## otherwise H-terminated Ge(110), band of the bend of GeH bonded to three Ge (2 modes per cell) at the reacting site before the step SiH3CH3(g) → SiH2CH3* + H* (at two bonded surface atoms (bare Ge and bare Ge)), cell covering 1.4 square nanometres
r2SCAN+rVV10 results
remark: not checked against measurements; this method's intensities are noisy on Si and Ge, and weak ones by twofold or more
infrared intensity I_⊥ (per cell, field perpendicular to the surface plane): 0.6 km/mol

## Ruddlesden-Popper Sr2TiO4 with 1 La_Sr + 1 Al_Ti in a supercell of 4 formula units, lowest arrangement found, stress-free, space group Pmm2, the ideal Ruddlesden-Popper cell's axes a ≤ b
PBEsol on r2SCAN+rVV10 geometries results
remark: not checked against measurements
average oxygen Born charge along a: -2.76 e
bb component of the Born effective charge tensor averaged over O sites: -2.76 e
mean cc component of the Born effective charge tensor of O: -2.58 e

## C49 HfGe2, cell edges c, a, b in order of increasing length
DFT (r2SCAN) results
lattice constant a: 3.787 Å
lattice parameter b: 15.036 Å
cell length c: 3.749 Å
measured: a = 3.815, b = 15.004, c = 3.78 Å (diffraction, on the paper's own axes)

## gaseous La(iPr-fmd)⁻, doublet, anion of: (N,N'-diisopropylformamidinato)lanthanum
ωB97X-D3(BJ) results
La–N interatomic distance (central atom to ligand): 2.537 Å
θ(N–La–N): 53 degrees

## an isolated pair of neutral Co and Rh atoms, lowest electronic state found, head-on collision, by centre-of-mass energy
scalar-relativistic MP2 results
remark: not checked against measurements; less sure, as one determinant describes the pair poorly; far from CCSD(T), as second order isn't enough
apsis of the collision at 1 eV: 1.572 Å
apsis of the collision at 3 eV: 1.517 Å
apsis of the collision at 10 eV: 1.398 Å
apsis of the collision at 30 eV: 1.232 Å

## SiMe3Cl adsorbed on bare wurtzite ZnO(10-10), molecular adsorption, coverage 0.75 nm⁻²
HSE06-D3//r2SCAN+rVV10 results
remark: not checked against measurements; at best metastable, as a reacted form is lower in r2SCAN+rVV10
E_ads (negative for stable adsorption): -1.00 eV

## isolated slab of 6 cation layers cut parallel to the (100) plane of β-Ga2O3 (space group C2/m), planes indexed in a 12.2 × 3.0 × 5.8 Å lattice, (2×1) surface mesh, loading of 1 NH3/35 Å² on each face
one-shot HSE06 on r2SCAN+rVV10 orbitals and geometries results
remark: this method missed its lab check; sensitive to the arrangement of H; the k-mesh can miss a band edge
ionisation energy from the bulk band edge (mean of both faces): 5.54 eV

## isolated neutral B–Sb atom pair, for the lowest-energy unrestricted determinant found
scalar-relativistic r2SCAN results
mean-square total spin ⟨S²⟩ at a distance of 1.5 Å: 0.00
mean-square total spin ⟨S²⟩ at a distance of 1.6 Å: 0.00
mean-square total spin ⟨S²⟩ at a distance of 1.8 Å: 2.02
mean-square total spin ⟨S²⟩ at a distance of 2 Å: 2.02

## amorphous In-Ga-Zn-O (In:Ga:Zn = 4:2:3), O atom (bonded to 1 In, 1 Ga and 2 Zn; to 1 In, 1 Ga and 1 Zn without the defect; 2.94 Å from the defect) at an O vacancy holding one H (charge -1; as H on metal; the missing O was bonded to 2 In and 2 Ga; nearest metals In at 1.5 Å, Zn at 1.7 Å, In at 2.3 Å, Ga at 2.8 Å and Ga at 3.7 Å)
DFT (r2SCAN) results
remark: not checked against measurements; a learned potential made the glass; metals trap two of the electrons, and in HSE06 such forms are almost never as stable as charge +1; without the cell's charged background, about 0.2 eV higher per unit of positive charge; with the core hole its sign may differ
ΔE_B(O 1s, initial state) with respect to the pristine-film O average: 0.05 eV
initial-state ΔBE(O 1s) vs. the same atom without the defect: 0.33 eV

## InP (110) surface, bare before adsorption, with 5.4 × 10¹⁴ F atoms/cm² adsorbed, simulation cell with a 1.47 nm² cross-section parallel to the surface
r2SCAN+rVV10 results
remark: a rebuilt layer, which a real surface needn't reach; this method missed its lab check on level shifts
valence-band maximum (VBM) of the upper half-slab on the absolute vacuum scale: -5.92 eV
vacuum-referenced CBM projected on the upper half of the slab: -4.44 eV

## bare W(110) slab, C atom (bonded to 3 H and O; one of 4 alike) of intact adsorbed Hf(OMe)4, surface concentration Γ = 0.88 nm⁻²
r2SCAN ΔSCF on r2SCAN+rVV10 geometries results
remark: not checked against measurements
core-level C 1s binding-energy shift (relative to C bonded to 3 H and O in gaseous Hf(OMe)4, after adding the adsorbate-free surface's work function): -0.99 eV
initial-state part of the C 1s shift (relative to C bonded to 3 H and O in gaseous Hf(OMe)4, after adding the adsorbate-free surface's work function): 1.37 eV
final-state (screening) part of the C 1s shift (relative to C bonded to 3 H and O in gaseous Hf(OMe)4, after adding the adsorbate-free surface's work function): -2.36 eV

## perovskite SrTiO3 with 4 Ba for Sr in 8 formula units, one quasi-random cell, (001) film clamped to the lattice of LaNiO3, space group P42mc, pseudocubic axes a ≤ b
DFT (LDA) results
remark: not checked against measurements; functionals give different forms of the perovskite cell; for one orientation of the dopants; the cell is polar, so this may be a frozen ferroelectric's response; omits the quantum motion that keeps real SrTiO3 non-polar; includes local shifts around the defects
P_ion (formal charges): 41.8 μC/cm²

## gas-phase negative ion formation via e⁻ + WF3(OH) → WF2(OH)⁻ + F
r2SCAN-D4//ωB97X-D3(BJ) results
remark: not checked against measurements
E_th (thermochemical, 0 K): 4.62 eV

## surface reaction N2H4(ads) → 2 NH2(ads) on Mo(110) with 1.7 preadsorbed Cp ligands per nm², 1.75 nm² of surface per periodic cell
r2SCAN+rVV10//rev-vdW-DF2 results
remark: not checked against measurements
ΔE of reaction with adsorbates at infinite separation: -2.95 eV

## a-Ga-Zn-O (Ga:Zn = 1:2) containing an O_i defect, site geometry at q = 0: peroxide, O(1)–Ga 1.95 Å, O(1)–Zn 2.07, 2.25 Å, O(2)–Zn 2.07, 2.09 Å, E_F = E_C, ½O2 reference
HSE06 (relaxed in HSE06) results
remark: a learned potential made the glass; not checked against measurements, and a related check on crystals missed; one site in one model
formation energy in charge state 0: 0.79 eV
formation energy in charge state -1: -0.61 eV
formation energy in charge state -2: -2.24 eV

## SnAuNa in Pnma, geometry optimized at the r²SCAN level, axis convention b < a < c
DFT (r2SCAN) results
G/A (ballistic) across (111): 0.316 ×10¹⁵ S/m²